First-principles data

ilmenite NaBiO3 in R-3 by r²SCAN → computed E_g^dir 1.86 eV
Te4O9 in R-3 by HSE06 → computed E_g^dir 3.76 eV
double perovskite IrFeCa2O6 by HSE06 → computed E_g^dir 1.43 eV
WMn3O6 in R-3 by HSE06 → computed E_g^dir 3.04 eV, computed band gap in the presence of spin-orbit coupling 2.96 eV, ρ 6.21 g cm⁻³, E_hull (compound itself excluded from the hull) 18 meV atom⁻¹
lapieite (NiCuSbS3) by r²SCAN → computed E_g^dir 0.50 eV
SnAu3P7 in P2_1/m by HSE06 → computed E_g^dir 0.77 eV, computed band gap in the presence of spin-orbit coupling 0.47 eV
zinc blende GaAs in F-43m by HSE06 → computed E_g^dir 1.36 eV; vs lab value: band gap 1.42 eV (cubic, direct)
Y3GaO6 in Cmc21 by HSE06 → computed E_g^dir 5.54 eV; vs lab value: band gap 5.49 eV (powder, UV-visible absorption)